Simulation summary

compound  symmetry  system  functional  bulk modulus [GPa]  experiment
WPt₆Ti₅  Cmmm, #65  -  PET-OMat-S (machine-learned potential)  199  -
Fe2NiAl2B2  Cmmm  -  SevenNet-l3i5 (machine-learned potential)  166  -
K₅AgO₂Se  P4/mmm, #123  -  DFT-PBEsol  26  -
C15 ZrMo₂  -  -  DFT-PBEsol  203  bulk modulus 200.4 GPa (longitudinal and transverse sound velocities)
Y₃Mn₄Ge₄  Immm, #71  -  PET-OMat-S (machine-learned potential)  81  -
In₃B₂As₅  Imm2, #44  -  PET-OMAD-S (machine-learned potential)  74  -
GaAl3SbAs3  P3m1  -  DFT (r2SCAN)  68  -
PtCo₃Al  Imm2, #44  lattice parameters set to PtCu₃Al values  DFT (r2SCAN)  164  -
Sn₂Ge₂SeTe₃  Cmmm, #65  -  PET-OMAD-S (machine-learned potential)  51  -
Ba2Cu4Sn3Bi  P-4m2  on the lattice of Ba2Pd4Sn3Bi  DFT-PBEsol  52  -
Mo₂Ag₂NiAl₃  P4mm, #99  -  PET-OMat-S (machine-learned potential)  140  -
NaLiNb₂S₄  P-3m1, #164  -  PET-OMat-S (machine-learned potential)  76  -